Calculated properties

Task: estimate the PBE result for orthorhombic barium lead oxide (uniaxial strain ε = -1.5% along [100]).
Answer: average volume per atom 16.3 Å^3/atom
Measurements on unstrained BaPbO3 (Imma) find a volume of 15.44 Å³/atom (diffraction).

Q: What does MACE-MPA-0+D3(BJ) (machine-learned potential) give for K2SnCl6 (potassium chlorostannate) (Fm-3m, no. 225)?
A: The average volume per atom is 27.3 Å^3/atom.
When it is measured, the volume is 27.64 Å³/atom (diffraction).

Q: What does PBE give for Cs4InVP4 (I222)?
A: The θ_D from elastic constants is 121.4 K.

Task: estimate the MACE-MPA-0 (machine-learned potential) result for Pd4GeSi (P-6, no. 174) (remark: without LO-TO splitting).
Answer: highest-frequency Γ mode without LO–TO splitting 384 cm⁻¹

Q: What does LDA give for hcp copper?
A: The average volume per atom is 11.0 Å^3/atom.
In experiments on Cu (Fm-3m), the volume is 11.81 Å³/atom (diffraction).

Task: estimate the rigid-ion Morse (force field) result for ZrTi3O8 (Cmmm, no. 65) ((010) in-plane biaxial strain of -2.4%, no out-of-plane cell relaxation).
Answer: strain energy E_s 26.78 meV atom⁻¹ and direction-averaged in-plane stress σ_ip (positive for tension) -17.25 GPa

Task: estimate the GFN1-xTB (tight binding) result for wurtzite boron monoarsenide (P63mc, no. 186) ((0001) in-plane biaxial strain of +2%, no out-of-plane cell relaxation).
Answer: strain energy E_s 13.06 meV atom⁻¹ and direction-averaged in-plane stress σ_ip (positive for tension) 7.607 GPa

Q: What does r2SCAN give for MnS2 (manganese disulphide) (Pnnm, no. 58) (uniaxial strain ε = +1.5% along [100])?
A: The net magnetization is 0.00 Bohr magnetons per atom.

Q: What does EAM (force field) give for Co2AlNi (Pmmm, no. 47)?
A: The average volume per atom is 12.3 Å^3/atom.

Q: What does GW (G0W0 from PBE) give for cubic strontium titanium trioxide (Pm-3m, no. 221) (external pressure of 3 GPa)?
A: The computed energy gap is 3.35 eV.
When SrTiO3 (cubic perovskite, Pm-3m) at ambient pressure is measured, the band gap is 3.3 eV (indirect, approximate).

Task: estimate the PBE result for Ga3As2Sb (I-4m2, no. 119).
Answer: softest optical mode frequency at q = 0 (negative if unstable) 57.03 cm⁻¹

Q: What does PBEsol give for YInAlN3 (P3m1)?
A: The computed energy gap is 1.53 eV.

Q: What does PBE give for CaV2As2 (P-3m1, no. 164) ((0001) in-plane biaxial strain of +1.5%)?
A: The lattice strain Δd/d_0 of the (0001) planes is -0.919 %.

Q: What does PBEsol give for ferroelectric lithium metatantalate (R3c, no. 161) (uniaxial strain ε = +1% along [11-20])?
A: The average volume per atom is 10.6 Å^3/atom.
Experiment gives unstrained LiTaO3 (R3c) a volume of 10.56 Å³/atom (diffraction).

Q: What does PBE give for Al4SbAs3 (P-43m)?
A: The hole eff. mass (directional harmonic avg.) is 0.193 m_e, the G_Hill is 37.30 GPa, the Hill-averaged Young's modulus is 92.97 GPa, the C11 is 96.12 GPa and the C12 is 43.56 GPa.

Task: estimate the PBEsol result for MgCdCuO3 (Cmcm, no. 63).
Answer: computed energy gap 0.00 eV

Task: estimate the PBEsol result for NaSnP (P63mc).
Answer: lattice parameter along the a axis 3.865 Å, unit-cell parameter c 11.64 Å, calculated density 3.809 g cm⁻³ and mean nearest-neighbour distance 2.711 Å
When it is measured, a = 3.882, c = 11.68 Å (298 K, powder XRD).

Q: What does PBEsol give for cubic lanthanum aluminium oxide ((111) in-plane biaxial strain of -1.2%)?
A: The average volume per atom is 10.5 Å^3/atom.
Experimentally, unstrained LaAlO3 (Pm-3m) has a volume of 11.11 Å³/atom (diffraction).

Q: What does PBEsol give for cubic perovskite caesium magnesium fluoride?
A: The G_Hill is 41.55 GPa, the Hill-averaged Young's modulus is 104.5 GPa, the C11 is 111.8 GPa, the C12 is 51.67 GPa and the C44 is 51.62 GPa.

Q: What does RPBE give for Ru2GeSi (Fm-3m)?
A: The N(E) within ~0.2 eV of E_F is 0.186 states/eV per atom and the average electron speed at the Fermi level is 8.419 10⁵ m/s.

Q: What does PBEsol give for Mg3ZnTe4 (Cmmm) (+1.5% uniaxial strain along [001])?
A: The computed minimum direct band gap is 0.293 eV.

Task: estimate the MACE-MPA-0 (machine-learned potential) result for TiMoSi2 (P21/m, no. 11) (uniaxial strain ε = -1.2% along [001]) (remark: doubtful: it relaxed to a cell whose proportions differ from the given one's by over 8%).
Answer: average volume per atom 14.4 Å^3/atom

Q: What does MACE-MPA-0 (machine-learned potential) give for MoB2 (molybdenum diboride) (P63/mmc, no. 194) (remark: without LO-TO splitting)?
A: The highest-frequency Γ mode without LO–TO splitting is 837 cm⁻¹.

Task: estimate the LDA result for NaBaZrBiO6 (F-43m, no. 216) ((001) in-plane biaxial strain of +2.4%).
Answer: average volume per atom 14.6 Å^3/atom